First-principles data

formula & space group & system & method & result & experiment \\
\hline
Zr$_{3}$GeO$_{8}$ & I-42m, no. 121 & -2% biaxial strain in the (110) plane & r²SCAN+D3(BJ)-ATM & calculated smallest valence-to-conduction band gap at the same k-point 4.582 eV & - \\
W$_{3}$Si$_{4}$ & I4/mmm, no. 139 & - & PET-OMat-S (machine-learned potential) & incompressibility 222 GPa & - \\
MgCu2GeTe4 & I-42m & - & DFT (PBEsol) & elastic stiffness coefficient c$_{44}$ 25.84 GPa; Poisson's ratio ν$_{H}$ in the Hill approximation 0.334; longitudinal wave speed c$_{L}$ in a polycrystal 3.756 km/s; isotropic aggregate V$_{S}$ 1.874 km/s; elastic Debye temperature θ$_{D}$ 206.4 K & - \\
anti-NiAs-type niobium nitride & - & - & DFT (PBEsol) & elastic Debye temperature θ$_{D}$ 750.9 K & NbN (hexagonal epsilon-NbN, P63/mmc): Debye temperature 738 K (ceramic, 300 K, from elastic constants, ultrasonic interferometry) \\
PtGdMgGe$_{2}$ & I-4m2, no. 119 & - & HSE06 hybrid DFT & frequency of the lowest Γ-point optical mode (negative values denote imaginary frequencies) 74.98 cm⁻¹ & - \\
Ge2Y2S5 & P-3m1 & - & r²SCAN+rVV10 & ρ 3.900 g/cm^3; avg. NN distance r$_{NN}$ 2.675 angstrom; cell parameter a 3.935 angstrom; length of lattice vector c 15.35 angstrom; mean Y-site bond distance (CN = 6) 2.754 angstrom & - \\
CdNiBa$_{2}$ & R3m, no. 160 & - & DFT (PBEsol) & formation energy from the elements -0.08 eV atom⁻¹ & - \\
LiGaTe2 & R-3m & - & PET-MAD-S 1.6 (machine-learned potential) & frequency of the lowest Γ-point optical mode (negative values denote imaginary frequencies) 44.63 cm⁻¹ & - \\
2H-NbSe2 & P63/mmc & +4.5% shear strain between [1-100] and [0001] & DFT-LDA & average DOS within approximately ±0.2 eV of the Fermi level 0.929 states/eV per atom; energy relative to the unstrained structure 0.360 meV per atom; τ 0.076 GPa & - \\
Sn$_{3}$Si$_{11}$ & R3m, no. 160 & - & HSE06 hybrid DFT & calculated bandgap 0.58 eV & - \\
Ti$_{3}$MgC & Pm-3m, no. 221 & - & HISS+SOC & average DOS within approximately ±0.2 eV of the Fermi level 0.414 states/eV per atom & - \\
Li3HF2 & C2/c & - & DFT (PBEsol) & ρ 2.061 g/cm^3; avg. NN distance r$_{NN}$ 1.993 angstrom; cell parameter a 4.911 angstrom; b-axis lattice constant 8.498 angstrom; length of lattice vector c 4.900 angstrom; lattice angle β of the conventional cell 109.5 degrees & - \\